Within r²SCAN, LaMg2P2 (space group P-3m1) (remark: metallic, and in good metals electrons carry most of the heat) is found to have an average sound velocity vm of 4.00 km/s, a highest acoustic velocity v_max over all propagation directions of 6.54 km/s, a minimum sound velocity over all directions of 3.30 km/s, a polycrystalline specific acoustic impedance ρv_L of 22.8 MRayl and a κ_min (Cahill, 300 K) of 0.84 W m⁻¹ K⁻¹.
Within r²SCAN, Pt6ZrHf (space group P4/mmm) is found to have a net magnetization of 0.00 Bohr magnetons per atom.
Within r²SCAN, the (2 0 1) Au2La5 surface (space group C2/c) (remark: perhaps lowered by a distortion) is found to have a surface energy of 0.88 J m⁻².
Within Boltzmann equation in r²SCAN+U, cubic Lu2Ge2O7 (temperature: 300) is found to have an average κ_lat (r2SCAN+U, 300 K) of 4.17 W m⁻¹ K⁻¹, a lattice thermal conductivity along the least conductive direction at 300 K (BTE, r2SCAN+U) of 4.17 W m⁻¹ K⁻¹, a lattice thermal conductivity anisotropy κ_max/κ_min at 300 K (r2SCAN+U, BTE) of 1.00, an average phonon linewidth-to-frequency ratio at 300 K from the Boltzmann transport equation with r2SCAN+U of 2.72 % and a relative contribution of phonon coherences to the lattice thermal conductivity at 300 K (BTE, r2SCAN+U) of 15.31 %.
Within r²SCAN, Cu2Pr2Ge3 (space group Cmcm) is found to have a bulk modulus of 94 GPa.
Within r²SCAN, FeTcLa2Si2 (space group P-4m2) is found to have a formation enthalpy of -0.54 eV atom⁻¹.
Within r²SCAN, PbLa3O (space group Pm-3m) is found to have a formation enthalpy of -1.62 eV atom⁻¹.
Within r²SCAN, Cu4LaSr2O8 (space group Cmmm) is found to have a net magnetization of 0.00 Bohr magnetons per atom.
HfZrCO (space group R3m) was studied in Meep, on r²SCAN, where its dense-line contrast of the mask equals 99.8 % and its mask ΔBF between two pitches equals 9.5 nm.
In the lab, W2CuLi2O8 (P-1) shows a volume of 10.64 Å³/atom (diffraction). Within r²SCAN+U, W2CuLi2O8 (space group P-1) is found to have a volume per atom of 10.7 Å³ per atom.
Cd3MgSe4 (space group I-42m) was studied in r²SCAN+rVV10, where its density ρ equals 5.06 g/cm³, its formation energy with respect to competing phases equals 7 meV per atom and its cohesive energy (E_coh) equals 2.98 eV atom⁻¹.
SrCa2V2O8 (space group R-3) was studied in r²SCAN+U, where its formation enthalpy equals -3.05 eV atom⁻¹.